1. Al₉Ru₂Ba in P6/mmm: DFT (r2SCAN) ΔHf -0.47 eV/atom
2. chalcopyrite GaCuTe₂ in I4̄2d: an optimally tuned hybrid (PBE-based, with a spin-orbit correction) calculated energy difference ΔEg between the smallest direct and fundamental band gaps using the optimally tuned (OT) hybrid 0.00 eV
3. PbIBr in P3̄m1: hybrid DFT (HSE06) calculated lowest direct bandgap 3.15 eV
4. InTiSBr5 in P21: hybrid DFT (HSE06) calculated electronic band gap 2.63 eV
5. Cd₂HgCl₆(001) surface in P1̄, against: Si: band alignment (HSE06, as a correction to r²SCAN+rVV10) HSE06 conduction band offset relative to silicon -0.12 eV, energy barrier for hole transfer from silicon calculated with the HSE06 hybrid functional 3.05 eV, lowest barrier to carrier injection from silicon with the HSE06 hybrid functional -0.12 eV
6. MgPbI₄ in C2/m: HSE06+D3 total magnetic moment per atom 0.00 Bohr magnetons per atom
7. Hg in a 1000 nm Ga₁₇In₁₉N₃₆ layer doped at 1 × 10¹⁸ cm⁻³: HSE06 multiphonon and radiative capture in SRH statistics log10 of the Shockley–Read–Hall lifetime -8.50 s
8. YOCl in P4/nmm: HSE06+D3 atomic volume 16.2 Å3/atom; vs observed: volume 16.75 Å³/atom (diffraction)
9. Re₂WSe₄ in P1̄: r²SCAN+rVV10 ΔHf -0.49 eV/atom
10. NbSe₂Br₂ in P1̄: HSE06+D3 calculated lowest direct bandgap 1.84 eV, density 5.57 g/cm³, energy above the lowest-energy combination of other phases -33 meV/atom
11. Hg₄OF₆ in P6₃mc: DFT (r2SCAN) ΔHf -1.40 eV/atom
12. Sr₃BN₃ in P4/mmm, gap: HSE06, wavelength: 589, thickness: 500: DFT (r2SCAN) calculated EP at the smallest direct gap 0.09 eV